DFT results

CdK2SiS3Te in Cm, keeping the Ag2CdSiS3Te lattice by M06 => computed bandgap energy 2.83 eV
ZrMgN2 in R-3m, +2% biaxial strain parallel to (0001), zero out-of-plane strain by HSE06 => computed bandgap energy 2.10 eV
LaNa2KI6 in R3 by r2SCAN => computed bandgap energy 3.59 eV
InAl4PAs4 in Cm by optPBE-vdW => computed bandgap energy 1.46 eV
KCsBrI in R3m, +2% [0001] uniaxial strain by HSE06 => computed bandgap energy 4.72 eV
Mg3BeSeTeS2 in Cm, +0.8% [010] uniaxial strain by HSE06 => computed bandgap energy 3.46 eV
ordered Rb2S0.5Se0.5 in R-3m by HSE06 => computed bandgap energy 2.77 eV
HgCd4SeTe4 in R3m by HSE06 => computed bandgap energy 0.78 eV
Ti2AlN in P63/mmc, +2% uniaxial strain along [1-100], other dimensions held by HLE17 => computed bandgap energy 0.00 eV; vs measured: unstrained Ti2AlN (MAX phase, P63/mmc): band gap = 0 eV (a metal, no gap)
TiNiCuAl in P-6m2 by PBEsol => computed bandgap energy 0.00 eV
wurtzite InP in P63mc, uniaxially strained by -2.4% along [11-20], zero transverse strain by LDA => computed bandgap energy 0.45 eV; vs measured: InP (P63mc): band gap = 1.42 eV (nanostructure, 300 K, photoluminescence)
BeMgSe2 in P-4m2 by r2SCAN+D3(BJ) => computed bandgap energy 3.31 eV
AuCs3I2 in I4/mmm by r2SCAN+D3(BJ) => computed bandgap energy 3.18 eV
wolframite TaInO4 in P2/c, applied [100]–[010] shear of +6.75% by HSE06 => computed bandgap energy 5.31 eV
ordered Mg0.4Zn0.6Te in I-4m2 by HSE06 => computed bandgap energy 2.47 eV
Co3Mn in Pm-3m by HSE06 => computed bandgap energy 0.00 eV
VTi2ZrN4 in R3m by optB88-vdW => computed bandgap energy 0.00 eV
Rh2WMg in P4/mmm, +4.5% biaxial strain parallel to (100), zero out-of-plane strain by r2SCAN => computed bandgap energy 0.00 eV
SnV4B2Se in P-6m2, keeping the V4SnC2Se lattice by PBEsol => computed bandgap energy 0.00 eV
AlLaTe2 in Pm, -1.2% [001] uniaxial strain by HSE06 => computed bandgap energy 0.73 eV
Au3AgLa in Imm2 by mBEEF => computed bandgap energy 0.00 eV
SrKI3 in Cmcm, P = 4 GPa by HSE06 => computed bandgap energy 4.39 eV
ThLi2Rb2O4 in C2/m, +1.5% isotropic strain within the (010) plane by rMS-RPBEl (remark: doubtful: the cell isn't fully relaxed) => computed bandgap energy 3.73 eV
NaCaCdSb in F-43m by WC => computed bandgap energy 0.24 eV
WVTiN3 in P-6 by HSE06 => computed bandgap energy 0.00 eV
WTaSe3Te in P3m1, +3% biaxial strain parallel to (0001), zero out-of-plane strain by HSE06 => computed bandgap energy 0.00 eV
ordered LaSn0.5Ge0.5 in Pm by HSE06 => computed bandgap energy 0.00 eV
ordered Mo0.25W0.75N in Amm2 by HSE06 => computed bandgap energy 0.00 eV
Al2Ga2InP5 in R3m by PBE0 => computed bandgap energy 2.59 eV
Rh3ScY2 in P4/mmm by BEEF-vdW => computed bandgap energy 0.00 eV
HgMgLiP in F-43m by HSE06 => computed bandgap energy 0.35 eV
In2AgAuO4 in P-6m2, P = 4 GPa by HISS => computed bandgap energy 1.53 eV